Q: What does PBEsol give for HfZr5N6 [Cm] ((001) plane strained biaxially by -2.4%)?
A: The DOS near EF (about ±0.4 eV) is 0.243 states/eV per atom, the E_strained − E_unstrained is 24.23 meV per atom and the mean in-plane stress (negative in compression) is -14.31 GPa.

Q: What does PBEsol give for Li6CdIn5 [P3m1] (remark: doubtful)?
A: The DOS near EF (about ±0.4 eV) is 0.147 states/eV per atom.

Q: What does r2SCAN give for HfTi2W3N6 [P3m1] (ε_biax = +2% in the (0001) plane, all other strains zero)?
A: The DOS near EF (about ±0.4 eV) is 0.386 states/eV per atom, the E_strained − E_unstrained is 17.42 meV per atom and the mean in-plane stress (negative in compression) is 13.46 GPa.

Task: estimate the SCAN result for HfZr2NbO8 [P-4m2] (remark: doubtful).
Answer: DOS near EF (about ±0.4 eV) 0.250 states/eV per atom

Q: What does PBEsol give for CuAlCr4S8 [F-43m] (at 8 GPa)?
A: The DOS near EF (about ±0.4 eV) is 0.208 states/eV per atom, the spin polarization near EF is 23.17 % and the maximum local spin moment is 2.606 Bohr magnetons.
Experimentally, CuAlCr4S8 (F-43m) at ambient pressure has an ordered moment of 2.2 μB (for Cr, 2 K, powder neutron diffraction).

Task: estimate the RPBE result for PtCu2 [Pnnm] (in the unit cell of PtGe2).
Answer: DOS near EF (about ±0.4 eV) 0.659 states/eV per atom

Task: estimate the PBE result for RbOs2O6 [Fd-3m].
Answer: DOS near EF (about ±0.4 eV) 0.608 states/eV per atom

Q: What does GFN1-xTB (tight binding) give for NbMo3Se8 [Pmm2] (-3% axial strain in the [001] direction) (remark: doubtful: it relaxed to a cell whose proportions differ from the given one's by over 8%)?
A: The DOS near EF (about ±0.4 eV) is 0.323 states/eV per atom, the E_strained − E_unstrained is 6.837 meV per atom and the applied uniaxial stress (σ > 0 for tension) is -3.873 GPa.

Q: What does LDA give for Au4C2N3F3 [P-62m] (remark: doubtful)?
A: The DOS near EF (about ±0.4 eV) is 0.537 states/eV per atom.

Q: What does PBE give for W3N8 [Cmmm] (-0.5% biaxial strain in the (100) plane)?
A: The DOS near EF (about ±0.4 eV) is 0.772 states/eV per atom, the E_strained − E_unstrained is 0.990 meV per atom and the mean in-plane stress (negative in compression) is -2.424 GPa.

Q: What does LDA give for Na4Co4PAs3 [Pmm2]?
A: The DOS near EF (about ±0.4 eV) is 0.697 states/eV per atom.

Task: estimate the rVV10 result for Ge2V2Te5 [P-3m1] (P-3m1 configuration, 29% heteroatomic pairs) (remark: doubtful).
Answer: DOS near EF (about ±0.4 eV) 0.688 states/eV per atom and spin polarization near EF 91.81 %

Q: What does SCAN give for Si6C5Ge [Pmm2]?
A: The DOS near EF (about ±0.4 eV) is 0.072 states/eV per atom.

Task: estimate the GFN1-xTB (tight binding) result for NbW3Se8 [P-6m2] (+2% biaxial strain in the (0001) plane).
Answer: DOS near EF (about ±0.4 eV) 0.294 states/eV per atom, E_strained − E_unstrained 8.086 meV per atom and mean in-plane stress (negative in compression) 3.342 GPa

Q: What does r2SCAN give for LaPbAlNbO6 [I-4m2] (remark: doubtful)?
A: The DOS near EF (about ±0.4 eV) is 0.390 states/eV per atom.

Task: estimate the PBEsol result for TaW3Se8 [Pmm2] (+1.5% biaxial strain in the (010) plane) (remark: doubtful).
Answer: DOS near EF (about ±0.4 eV) 0.252 states/eV per atom